DFT results

Calculations on orthorhombic CaCrBO4 (No. 37) with r2SCAN yield a net spin moment of 0.43 μB per atom.

Calculations on hexagonal VSSe (No. 187) (ε_biax = -1% in the (0001) plane) with PBE yield a net spin moment of 0.22 μB per atom.

With r2SCAN, we obtain for cubic LiCr7O12 (No. 204) a net spin moment of 0.95 μB per atom.

With PBE, we obtain for RhCo4Ag (P-6) a net spin moment of 1.30 μB per atom.

With vdW-DF-cx, we obtain for hexagonal AlVTe4 (No. 187) a net spin moment of 0.14 μB per atom.

With PBEsol, we obtain for hexagonal ZrTiN2 (No. 187) a net spin moment of 0.11 μB per atom.

Calculations on orthorhombic Ca2MnNiO5 (No. 46) with PBE+U yield a net spin moment of 0.11 μB per atom.

Calculations on cubic K2ReBr6 (No. 225) (biaxially strained by +2% in the (111) plane, cell otherwise fixed) with HSE06@PBE (remark: not the ground state) yield a net spin moment of 0.33 μB per atom.

With LDA, we obtain for tetragonal CrTiCN (No. 123) (uniaxial [100] strain of -2%) (remark: not the ground state) a net spin moment of 0.33 μB per atom.

Calculations on RbKCoO2 (P212121) with PBE+U yield a net spin moment of 0.00 μB per atom.

Calculations on orthorhombic WVO4 (No. 65) with HSE06 yield a net spin moment of 0.36 μB per atom.

With rSCAN, we obtain for orthorhombic FeCoB2 (No. 31) a net spin moment of 0.30 μB per atom.

Calculations on monoclinic Ce2Cl3Br3 (No. 6) (uniaxial strain ∥ [010]: -3.6%, transverse dimensions constant) with PBE yield a net spin moment of 0.25 μB per atom.

Calculations on tetragonal Mg2CuZnO4 (No. 99) with PBE yield a net spin moment of 0.10 μB per atom.

With LDA, we obtain for tetragonal RuWO5 (No. 107) a net spin moment of 0.00 μB per atom.

Calculations on trigonal ZrCrN2 (No. 164) (at the lattice parameters of ZrMoN2) with r2SCAN yield a net spin moment of 0.65 μB per atom.

Calculations on tetragonal MnTa2O6 (No. 136) with PBEsol yield a net spin moment of 0.56 μB per atom.

Calculations on L10 FeNi (uniaxial [110] strain of -1%) with PBE yield a net spin moment of 1.57 μB per atom. Experimentally, unstrained FeNi (alloy, Fm-3m) has a saturation moment per atom of 1.64 μB (magnetic induction).

Calculations on Ni2SeO (P4/mmm) (at 7.5 GPa) with PBE yield a net spin moment of 0.27 μB per atom.

Calculations on spinel Mg2VO4 (+2.4% shear deformation between [001] and [110]) with LDA yield a net spin moment of 0.14 μB per atom.

With PW91, we obtain for tetragonal Ru2Co3Ni3 (No. 115) (at the lattice parameters of Fe2Co3Ni3) a net spin moment of 0.57 μB per atom.

With PBEsol, we obtain for a two-dimensional structure of CrTe2 (remark: not the ground state) a net spin moment of 0.79 μB per atom.

Calculations on orthorhombic Na2MnCl4 (No. 55) (moments aligned ferromagnetically) with PBEsol+U yield a net spin moment of 0.71 μB per atom.

Calculations on bcc Fe (Im-3m) with r2SCAN yield a net spin moment of 2.64 μB per atom. Experimentally, it has a saturation moment per atom of 2.219 μB (bcc).